Task: estimate the optB88-vdW result for RbLi5Bi2 [P3m1].
Answer: lowest Γ-point phonon frequency excluding acoustic modes (imaginary reported as negative) 20.84 cm^-1

Q: What does DFT-LDA give for MgCd3Te4 [P3m1] (+2% uniaxial strain along [1-100], other dimensions held)?
A: The calculated direct gap E_g,dir is 0.653 eV.

Q: What does GGA-PBEsol give for LiHSe [Ama2]?
A: The heat of formation is -0.64 eV atom⁻¹.

Task: estimate the GW (G0W0@r2SCAN) result for MgCN2 [R-3m] (+1% uniaxial strain along [0001], other dimensions held).
Answer: calculated direct gap E_g,dir 6.765 eV

Task: estimate the GGA-PBEsol result for Rb2NbSeBrCl4 [I4mm].
Answer: elastic stiffness coefficient c33 17.05 GPa, elastic stiffness coefficient c44 7.42 GPa, frequency of the highest optical mode at Γ in the computed cell 339.3 cm^-1, enthalpy of mixing ΔH_mix from the I4mm end members Rb2NbSeCl5 and Rb2NbSeBr5 -3.863 meV per atom, polycrystalline Poisson's ratio ν (Hill average) 0.283 and polycrystalline longitudinal sound velocity 2.440 km s⁻¹

Q: What does PET-OMat-S (machine-learned potential) give for Ti5Ir [P4/mmm]?
A: The lowest Γ-point phonon frequency excluding acoustic modes (imaginary reported as negative) is 98.46 cm^-1.

Q: What does GGA-PBEsol give for Si2Ge3 [C2/m]?
A: The calculated energy band gap is 0.45 eV.
In experiments on Si0.4Ge0.6 (alloy, amorphous), the optical gap is 1.53 eV (film, hydrogenated (about 10 at.% H), E04 gap (absorption 10^4 cm-1), photothermal deflection spectroscopy).

Task: estimate the r2SCAN meta-GGA result for PdCd [Pm-3m] (remark: doubtful).
Answer: average v_F 8.364 10⁵ m/s

Task: estimate the DD-RSH-CAM result for Pt2IBr3 [P1] (-2% biaxial strain in the (001) plane).
Answer: calculated direct gap E_g,dir 3.022 eV

Q: What does LDA (VWN) give for r-BN (+2% uniaxial strain along [11-20], other dimensions held)?
A: The calculated energy band gap is 3.81 eV.
When unstrained BN (3-layer polytype, R3m) is measured, the optical gap is 5.95 eV (8 K, micro-photoluminescence).

Task: estimate the r2SCAN meta-GGA result for Hf2ZrIr6Pt3 [C2/m] (+1.5% biaxial strain in the (001) plane).
Answer: average volume per atom 15.9 Å^3/atom

Task: estimate the CHGNet 0.3.0+D3(BJ) (machine-learned potential) result for orthorhombic YInO3 (+3% biaxial strain in the (001) plane) (remark: without LO-TO splitting).
Answer: highest phonon wavenumber at q = 0 (without LO–TO splitting) 598 cm^-1
Experiment gives unstrained YInO3 (P63cm) a highest zone-centre phonon of 611 cm⁻¹ (powder, 295 K, Raman).

Task: estimate the r2SCAN meta-GGA result for GaAlAs2 [P2/m] (remark: without LO-TO splitting).
Answer: highest phonon wavenumber at q = 0 (without LO–TO splitting) 405 cm^-1

Task: estimate the r2SCAN meta-GGA result for LaGa6Pd [P4/mmm].
Answer: average volume per atom 19.0 Å^3/atom

Task: estimate the HSE06 hybrid DFT result for Ta3Ni [Pm-3n].
Answer: heat of formation -0.04 eV atom⁻¹

Q: What does HSE06 hybrid DFT give for AlNbO4 [F-43m]?
A: The calculated energy band gap is 6.58 eV.

Q: What does EAM (force field) give for TaCo2Al [Fm-3m] (-0.75% biaxial strain in the (001) plane)?
A: The lowest Γ-point phonon frequency excluding acoustic modes (imaginary reported as negative) is 179.2 cm^-1.

Q: What does PBEsol+D3 give for RbKCaSnO4 [P2/m] (-3% biaxial strain in the (001) plane)?
A: The elastic strain energy is 18.31 meV per atom and the average in-plane stress (tensile positive) is -6.847 GPa.

Q: What does DFT-LDA give for P4SeTe5 [C2/m]?
A: The average volume per atom is 24.3 Å^3/atom.

Q: What does DFT-LDA give for Sc3Pd2Ga [P4/mmm] (remark: doubtful: the average over energy may be far from the value at the Fermi level itself, and can even change the other way)?
A: The density of states within about 0.2 eV of the Fermi energy is 0.674 states/eV per atom.

Q: What does HSE06 hybrid DFT give for KBaSeCl [P4/mmm]?
A: The calculated energy band gap is 3.25 eV.

Task: estimate the WC result for marcasite FeS2 [Pnnm] (+0.75% biaxial strain in the (001) plane).
Answer: average volume per atom 13.3 Å^3/atom
Measurements on unstrained FeS2 (Pnnm) find a volume of 13.61 Å³/atom (diffraction).

Q: What does DFT-LDA give for AgInRuH6 [P312]?
A: The heat of formation is 0.00 eV atom⁻¹.

Task: estimate the SCAN result for TaSi2C3 [P3m1] (+1% uniaxial strain along [0001]).
Answer: density of states within about 0.2 eV of the Fermi energy 0.361 states/eV per atom